First-principles data

According to rSCAN, Mg3BN3 (No. 176) has a calculated smallest direct gap of 3.124 eV.

According to vdW-DF3-opt1, L12 Al3Ti (+0.5% strain applied along the [110] axis) (remark: without LO-TO splitting) has a highest zone-center phonon of 347 cm-1.

According to SOGGA, gamma-LiBO2 has a formation energy of -2.4 eV/atom. In the lab, LiBO2 (P21/c) shows a formation enthalpy of -246 kcal/mol, or -2.667 eV/atom (polycrystal, 298 K, solution calorimetry).

At the PBEsol level, ordered Cd0.5Hg0.5Se (No. 122) shows a shear modulus (Hill average) of 14.69 GPa, a Young's modulus (Hill average) of 40.26 GPa, an elastic constant C11 of 62.37 GPa, an elastic constant C12 of 46.31 GPa, an elastic constant C13 of 46.56 GPa and an elastic constant C33 of 62.79 GPa.

According to rSCAN, Pd (+3.6% strain applied along the [110] axis) has a density of states within about 0.2 eV of the Fermi level of 2.081 states/eV per atom, a mean Fermi velocity of 3.019 10⁵ m/s, a Drude plasma energy (mean over directions) of 7.407 eV, a resistivity times mean free path, ρλ (mean over directions) of 4.311 10⁻¹⁶ Ω m², an energy relative to the unstrained cell of 5.232 meV/atom and a uniaxial stress, positive in tension of 2.636 GPa. When unstrained Pd (Fm-3m) is measured, the plasma energy is 5.46 eV (Drude fit by eye to infrared optical constants).

According to PBEsol, PbB2GeO6 (No. 148) has a lowest optical phonon at the zone centre (negative if imaginary) of 88.45 cm⁻¹, a mean electronic relative permittivity of 4.101, a long-wavelength refractive index (mean over directions) of 2.025 and a birefringence (extraordinary less ordinary index) of -0.084.

At the WC level, fct PtFe (under 6 GPa) shows a magnetic moment of 1.6 μB/atom. Experiment gives PtFe (P4/mmm) at ambient pressure a net moment of 1.7 μB/atom.

At the PBEsol level, Rb2CsAsF6 (No. 146) (remark: without LO-TO splitting) shows a highest zone-center phonon of 466 cm-1.